DFT results

Measurements on unstrained BN (rhombohedral, ABC stacking, R3m) find a highest zone-centre phonon of 1366 cm⁻¹ (powder, Raman spectroscopy).
Q: What does r2SCAN+rVV10 give for rhombohedral BN (-1.5% uniaxial strain parallel to [11-20]) (remark: without LO-TO splitting)?
A: The highest-frequency Γ mode without LO–TO splitting is 1407 cm^-1.

Task: estimate the PET-OMAD-S (machine-learned potential) result for CaHg2Cd2S5 in Imm2 (remark: without LO-TO splitting).
Answer: highest-frequency Γ mode without LO–TO splitting 321 cm^-1

Task: estimate the PBEsol result for MgGeSe2 in R-3m (remark: without LO-TO splitting).
Answer: highest-frequency Γ mode without LO–TO splitting 246 cm^-1

Q: What does r2SCAN+rVV10 give for OsInOCl4 in C2/m (remark: without LO-TO splitting)?
A: The highest-frequency Γ mode without LO–TO splitting is 844 cm^-1.

Task: estimate the HSEsol result for ScPd2Zn3 in P6/mmm (remark: without LO-TO splitting).
Answer: highest-frequency Γ mode without LO–TO splitting 294 cm^-1

Task: estimate the HSE06 result for V3Cu2 in I4/mmm (external pressure of 4 GPa) (remark: without LO-TO splitting).
Answer: highest-frequency Γ mode without LO–TO splitting 330 cm^-1

Task: estimate the PBEsol result for NbMn in Pm-3m (remark: without LO-TO splitting).
Answer: highest-frequency Γ mode without LO–TO splitting 234 cm^-1

Task: estimate the r2SCAN result for LaBiRuAlO6 in R3 (external pressure of 6 GPa) (remark: without LO-TO splitting).
Answer: highest-frequency Γ mode without LO–TO splitting 752 cm^-1

Task: estimate the rVV10 result for ZrSn2Se4Te2 in P3m1 (remark: without LO-TO splitting).
Answer: highest-frequency Γ mode without LO–TO splitting 222 cm^-1

Task: estimate the SevenNet-0 (machine-learned potential) result for C15 TaCo2 in Fd-3m (remark: without LO-TO splitting).
Answer: highest-frequency Γ mode without LO–TO splitting 311 cm^-1

Q: What does PBEsol give for Ga8P4As3Sb in P3m1 (fixed In8P4As3Sb cell) (remark: without LO-TO splitting)?
A: The highest-frequency Γ mode without LO–TO splitting is 282 cm^-1.

Q: What does PET-OMat-S (machine-learned potential) give for Ag3Y6Al2In in Immm (on the lattice of Mg3Y6Al2In) (remark: without LO-TO splitting)?
A: The highest-frequency Γ mode without LO–TO splitting is 218 cm^-1.